monoclinic W3MoTe8 [No. 6] by vdW-DF-cx → formation energy per atom -0.10 eV per atom
monoclinic LuTaO4 [No. 13] by LDA → calculated minimum direct band gap 4.337 eV
fluorite PrO2 by PBEsol+U → electronic DOS in a window of about ±0.2 eV centered on the Fermi energy 1.142 states/eV per atom, average electron speed at the Fermi level 1.320 10⁵ m/s, spin polarisation of the electronic states near the Fermi level 100 %, largest single-site spin moment (m_max) 1.504 μB; vs measured: ordered moment 0.6 μB (for Pr, low temperature, approximate value)
monoclinic GeSiN2O [No. 8], uniaxial strain ∥ [100]: -3% by PBE+D3 → calculated E_gap 3.45 eV
rhombohedral LaYAl2O6 [No. 155] by PBEsol → calculated E_gap 4.55 eV
trigonal TaTiCN [No. 156] by optB86b-vdW (remark: doubtful) → average electron speed at the Fermi level 3.666 10⁵ m/s
hexagonal Eu3PBi [No. 187] by PBE → volumetric mass density 5.836 g/cm^3, avg. NN distance rNN 2.975 Å, unit-cell parameter a 4.958 Å, unit-cell edge length c 9.302 Å, average distance from the Eu site to its first coordination shell 2.877 Å
orthorhombic W3MoS8 [No. 44], (010) in-plane biaxial strain of -1.6% by PBE+D3(BJ) → orientationally averaged effective hole mass (harmonic average) 0.725 m0, strain energy per atom 8.837 meV per atom, average in-plane normal stress (+ tensile, − compressive) -5.065 GPa
tetragonal Li5Cl4Br [No. 139], 16 GPa by PBEsol (remark: without LO-TO splitting) → maximum zone-center phonon frequency (no LO-TO splitting) 483 cm^-1; vs measured: LiBr0.2Cl0.8 (alloy, Fm-3m): highest zone-centre phonon 189 cm⁻¹ (film, 295 K, far-infrared transmission minimum)
CsCl-type RbBr, uniaxial strain ∥ [110]: +0.75% by PBE → average electron effective mass 0.33 m0
monoclinic HgZn5S4Se2 [No. 8] by r²SCAN → volume per atom 21.5 Å^3/atom
orthorhombic WTi3Si4 [No. 25], uniaxial strain ∥ [001]: -1% by PBEsol → volume per atom 14.5 Å^3/atom
monoclinic SnGe2SiO8 [No. 12], uniaxial strain ∥ [001]: +0.5% by rigid-ion Morse (force field) → strain energy per atom 0.233 meV per atom, uniaxial stress (+ tensile, − compressive) 1.513 GPa
hcp Rb [No. 194] by r²SCAN+D4 → electronic DOS in a window of about ±0.2 eV centered on the Fermi energy 0.824 states/eV per atom, average electron speed at the Fermi level 7.976 10⁵ m/s, relative energy vs. the I41/amd polymorph -59.15 meV per atom
1T-RhTe2, biaxially strained by +2.4% in the (0001) plane, cell otherwise fixed by PBEsol → avg. NN distance rNN 2.657 Å, d_min(Rh–first shell) 2.657 Å, longest Rh bond length in the first coordination shell 2.657 Å
SnGe7 [Cm], +6.75% shear strain between [010] and [100] by PBE → avg. NN distance rNN 2.510 Å, d_min(Ge–first shell) 2.473 Å, longest Ge bond length in the first coordination shell 2.670 Å
rhombohedral NaVO2 [No. 166], (001) in-plane biaxial strain of +1.5% by SevenNet-l3i5+D3(BJ) (machine-learned potential) (remark: not the ground state) → strain energy per atom 3.398 meV per atom, average in-plane normal stress (+ tensile, − compressive) 3.337 GPa
tetragonal BiInH6 [No. 139] by PBE → electronic DOS in a window of about ±0.4 eV centered on the Fermi energy 0.109 states/eV per atom
triclinic Ba2HoCoSe5 [No. 2] by PBE → unit-cell parameter a 7.343 Å, b-axis length 8.692 Å, unit-cell edge length c 9.404 Å
CdZnGa4O8 [F-43m], -3.6% biaxial strain in the (110) plane by SevenNet-l3i5 (machine-learned potential) → volume per atom 11.0 Å^3/atom
Mn3CoNi8 [P4/mmm], +1.12% shear strain between [001] and [100] by MEAM (force field) → strain energy per atom 0.407 meV per atom, stress in shear 1.032 GPa
trigonal ZnCd2Se2Te [No. 156] by PET-OMAD-S (machine-learned potential) → c44 14.12 GPa, Poisson's ratio (Voigt–Reuss–Hill average) 0.349, polycrystalline P-wave velocity 3.578 km/s, transverse elastic wave velocity in the polycrystal 1.724 km/s, Debye temperature from elastic wave velocities 189.9 K
orthorhombic ScNbSn4 [No. 22] by PET-OMAD-S (machine-learned potential) → G_VRH 49.30 GPa, modulus of elasticity (Hill average) 125.3 GPa
tetragonal GeSiS4 [No. 82], uniaxial strain ∥ [110]: +3.6% by WC (remark: doubtful) → orientationally averaged effective hole mass (harmonic average) 1.155 m0
hexagonal WMoS2Te2 [No. 187] by r²SCAN+rVV10 → formation energy per atom -0.48 eV per atom
tetragonal MnNiAgAl [No. 99] by PBE → volume per atom 13.9 Å^3/atom
monoclinic WSeS [No. 8], (001) in-plane biaxial strain of +2% by HSE06@PBE → calculated E_gap 1.28 eV; vs measured: WSeS (P3m1): optical gap 1.89 eV (film, 1 layer, 4 K, reflectance contrast and photoluminescence)
tetragonal NbCrN2 [No. 123], using the NbVN2 cell parameters by revTPSS → electronic DOS in a window of about ±0.2 eV centered on the Fermi energy 0.432 states/eV per atom, average electron speed at the Fermi level 6.213 10⁵ m/s, spin polarisation of the electronic states near the Fermi level -1.05 %, largest single-site spin moment (m_max) 2.352 μB
cubic TiBiO3 [No. 221] by PW91 → net spin moment 0.00 μB per atom
orthorhombic Sn2ZrTiO6 [No. 38], (001) in-plane biaxial strain of +0.75% by PBE → volume per atom 14.3 Å^3/atom
1T-SnSe2, uniaxial [11-20] strain of +2.25%, laterally clamped by PBE+D3(BJ) → avg. NN distance rNN 2.727 Å, d_min(Sn–first shell) 2.727 Å, longest Sn bond length in the first coordination shell 2.754 Å
LaCo2As2 [I4/mmm], +3% biaxial strain in the (001) plane by SevenNet-0 (machine-learned potential) → strain energy per atom 7.901 meV per atom, average in-plane normal stress (+ tensile, − compressive) 2.850 GPa